Task: estimate the r2SCAN meta-GGA result for Sr5NiZn4 [#2].
Answer: volumetric mass density 4.17 g/cm^3, E_hull (compound itself excluded from the hull) 21 meV per atom, cohesive energy per atom 2.10 eV/atom and D(EF) 0.68 per eV per atom

Task: estimate the DFT (PBE) result for ScTiAs [#139].
Answer: atomic volume 18.0 Å³ per atom

Q: What does r2SCAN+rVV10 give for RbCl3 [P4/mmm]?
A: The volumetric mass density is 2.03 g/cm^3 and the cohesive energy per atom is 2.39 eV/atom.

Task: estimate the DFT (PBE) result for CsAgCl3 [#139].
Answer: atomic volume 30.2 Å³ per atom
Experiment gives it a volume of 28.23 Å³/atom (diffraction).

Task: estimate the the RPA on formation and cohesion (on PBEsol's orbitals) result for Sr2AsF [#59] (remark: from grey As).
Answer: formation energy from exact exchange plus RPA correlation (EXX+RPA) -2.30 eV/atom

Task: estimate the r2SCAN meta-GGA result for LaTcO2N [#62].
Answer: maximum local magnetic moment 1.32 Bohr magnetons, μ_0M_s 0.00 T and E(lowest non-FM order) − E(FM) -158 meV per magnetic atom

Q: What does DFT (PBE) give for ThRh2Be2 [#139]?
A: The calculated bandgap is 0.00 eV.

Task: estimate the r2SCAN meta-GGA result for Sr2Mn2CuAs2O2 [#119].
Answer: ΔEf -1.60 eV/atom

Task: estimate the r2SCAN meta-GGA result for Cu2NiO3 [C2/m].
Answer: maximum local magnetic moment 1.55 Bohr magnetons and μ_0M_s 0.00 T

Q: What does r2SCAN+rVV10 give for AgBiTe2 [#11]?
A: The bulk elastic modulus is 26 GPa.

Q: What does HSE06 hybrid DFT give for Ca3Al2N4 [#15]?
A: The calculated smallest direct band-gap energy Eg,dir is 3.75 eV.

Q: What does r2SCAN meta-GGA give for Zr2Ni2In [#127]?
A: The G-modulus is 64 GPa and the Young's modulus is 166 GPa.